Calculated properties

formula & space group & system & theory & result & experiment \\
\hline
Cu2HfRh4Zr5 & I4mm & +3% biaxial strain in the (110) plane & DFT-LDA & density of states within about 0.4 eV of the Fermi energy 0.912 states/eV per atom & - \\
Al5RhZr & P4/mmm & - & PBEsol+SOC & density of states within about 0.2 eV of the Fermi energy 0.335 states/eV per atom & - \\
CMo3NTa & Cm & - & r²SCAN & formation energy per atom -0.3 eV atom⁻¹ & - \\
trigonal BaSi2 & - & -0.75% biaxial strain in the (0001) plane & r²SCAN & ρ(300 K) 32 μΩ cm & - \\
MnNi2Pt & P4/mmm & - & GGA-PBEsol & elastic modulus C12 181.6 GPa; elastic modulus C13 165.7 GPa; elastic modulus C33 307.1 GPa; elastic modulus C44 143.9 GPa; max. atomic spin moment ms 3.297 μB; Poisson's ratio (Voigt–Reuss–Hill average) 0.290 & - \\
Ruddlesden-Popper Ba2ZrO4 & I4/mmm & -1.5% biaxial strain in the (001) plane & SevenNet-l3i5+D3(BJ) (machine-learned potential) & cell volume per atom 17 Å3/atom & unstrained Ba2ZrO4 (I4/mmm): volume = 17.16 Å³/atom (diffraction) \\
CHfMoN & Pmn21 & - & PET-MAD-S 1.6 (machine-learned potential) & cell volume per atom 12 Å3/atom & - \\
AlCsSe2 & Ama2 & - & GGA-PBEsol & average high-frequency dielectric constant 3.724; n_avg (long-wavelength limit, mean over directions) 1.930 & - \\
BrIPb & P21/m & +2% biaxial strain in the (100) plane, other dimensions held & r2SCAN+rVV10 & lowest optical-branch frequency at the BZ center (negative for an imaginary mode) 14.85 cm^-1 & - \\
AlGaIn2N4 & P3m1 & - & GGA-PBEsol & formation energy per atom -0.5 eV atom⁻¹ & - \\
CdPSb & C2 & +1.5% uniaxial strain along [100] & DFT-LDA & lowest optical-branch frequency at the BZ center (negative for an imaginary mode) 46.71 cm^-1 & - \\
LaNbO4 & Cmc21 & - & HSE & formation energy per atom -3.2 eV atom⁻¹ & - \\
Sb4S2Te3Se & Pm & - & rVV10 & bulk modulus K 35 GPa & - \\
IrRu2V3 & C2/m & - & HSE & cell volume per atom 13 Å3/atom & - \\
F2K3N4Rb & Cm & at 15 GPa & DFT-LDA & density of states within about 0.2 eV of the Fermi energy 0.303 states/eV per atom & - \\
β-InSe & - & +0.5% uniaxial strain along [11-20] & TASK & calculated electronic band gap 1.5 eV & unstrained InSe (P63/mmc): band gap = 1.27 eV (300 K, optical absorption) \\
CdSSeZn & P-4m2 & - & CAM-B3LYP & calculated minimum direct energy gap 4.687 eV & Cd0.5Zn0.5S0.5Se0.5 (wurtzite, P63mc): band gap = 2.45 eV (film, 300 K, optical transmission) \\
SrCuAgGeS3Se & P1 & at 4 GPa & GGA-PBEsol & cell length a 5.870 Å; cell length b 5.888 Å; c 5.957 Å; volumetric mass density 5.326 g/cm³; mean nearest-neighbour distance 2.369 Å; shortest Cu nearest-neighbour distance 2.223 Å & - \\
Al3NPAs & P3m1 & +1% biaxial strain in the (11-20) plane & GGA-PBEsol & strain energy 1.763 meV/atom; avg. in-plane stress (+ = tension) 1.518 GPa & - \\
NiO4Pd3 & Fmmm & - & r²SCAN & density of states within about 0.4 eV of the Fermi energy 0.300 states/eV per atom; arithmetic mean of the Voigt and Reuss shear moduli 41.90 GPa; aggregate Young's modulus Y (VRH) 117.0 GPa; highest zone-center phonon frequency of the computed cell 629.4 cm^-1; enthalpy of mixing ΔH_mix from the P42/mmc end members PdO and NiO 13.33 meV/atom; Poisson's ratio (Voigt–Reuss–Hill average) 0.396 & - \\
antifluorite Li2O & - & -4.5% biaxial strain in the (110) plane & PET-OMat-S (machine-learned potential) & κl,avg (300 K) 27.35 W/(m K); average lattice thermal conductivity of the isotopically pure crystal at 300 K 28.43 W/(m K) & - \\
CuMo5 & Cmmm & on the lattice of TiMo5 & PET-OMat-S (machine-learned potential) & lowest optical-branch frequency at the BZ center (negative for an imaginary mode) 96.96 cm^-1 & - \\
AsBa4O14Sb3 & C2/m & - & GGA-PBEsol & hole effective mass (harmonic mean over directions) 1.485 m0; arithmetic mean of the Voigt and Reuss shear moduli 73.00 GPa; aggregate Young's modulus Y (VRH) 185.3 GPa; highest zone-center phonon frequency of the computed cell 724.8 cm^-1; Poisson's ratio (Voigt–Reuss–Hill average) 0.269; polycrystalline longitudinal sound velocity 6.006 km s⁻¹ & - \\
AlBTi3 & Pm-3m & - & LAK & density of states within about 0.2 eV of the Fermi energy 0.543 states/eV per atom & - \\